CsCl₃ [R-3m, No. 166]; HSE06; calculated minimum direct energy gap 4.123 eV; isotropic shear modulus μ (Hill approximation) 4.25 GPa; modulus of elasticity (Hill average) 11.10 GPa; elastic stiffness c11 15.91 GPa; elastic stiffness c12 7.31 GPa; elastic stiffness c13 2.42 GPa
TiSiO₄ [F-43m, No. 216], (001) in-plane biaxial strain of +1.5%; r2SCAN; calculated minimum direct energy gap 4.630 eV
AgCuCdSnTe₄ [I-4, No. 82]; r2SCAN0; calculated minimum direct energy gap 1.511 eV
MgHgZn₃S₅ [R3m, No. 160]; r2SCAN; calculated minimum direct energy gap 1.401 eV
CdHgZn5O7 [R3m]; HSE06; calculated minimum direct energy gap 0.944 eV; hole effective mass (harmonic mean over directions) 0.992 m₀
Al₂In₂PAsSb₂ [Fmm2, No. 42], +2% strain along [100], no Poisson relaxation; HSEsol; calculated minimum direct energy gap 0.965 eV; total energy per atom referenced to zero strain 3.788 meV per atom; σ (uniaxial, tension positive) 2.188 GPa
GeO₂ [Pna2₁, No. 33]; DSH; calculated minimum direct energy gap 8.412 eV; vs expt.: GeO2 (rutile, P42/mnm): band gap = 4.68 eV (10 K, optical absorption)
vacancy-ordered double perovskite Cs₂PbCl₆ [Fm-3m, No. 225], in the unit cell of Cs₂GeCl₆; evGW@r2SCAN; calculated minimum direct energy gap 4.159 eV
ZnMoN₂ [P6₃mc, No. 186], under biaxial strain of +3% in the (10-10) plane, other dimensions fixed; HSE06 (remark: doubtful); calculated minimum direct energy gap 1.684 eV
Li₂NaTa₃O₉ [P-3m1, No. 164]; HISS+SOC; calculated minimum direct energy gap 4.675 eV; hole effective mass (harmonic mean over directions) 1.475 m₀
AlBN₂ [R3m, No. 160], at a pressure of 4.5 GPa; mBJ; calculated minimum direct energy gap 5.472 eV
In₂AlP₃ [Cmc2₁, No. 36]; HSEsol; calculated minimum direct energy gap 2.154 eV
chalcopyrite AgGaS₂ [I-42d, No. 122], under uniaxial strain of +1.2% in the [110] direction; HSE06; calculated minimum direct energy gap 2.230 eV; total energy per atom referenced to zero strain 0.623 meV per atom; σ (uniaxial, tension positive) 0.763 GPa; vs expt.: unstrained AgGaS2 (chalcopyrite, I-42d): band gap = 2.68 eV
ZrSnSSe₃ [P3m1, No. 156], at a pressure of 1.5 GPa; HSE06+D3; calculated minimum direct energy gap 1.652 eV
Cu₂GeSe₃ [Cc, No. 9]; HSE06 (remark: doubtful: the result may owe much to the strain of another method's geometry); calculated minimum direct energy gap 0.497 eV; vs expt.: band gap = 0.81 eV (300 K, optical absorption edge)
PbZn₄Se₅ [Imm2, No. 44]; HSE06; calculated minimum direct energy gap 2.231 eV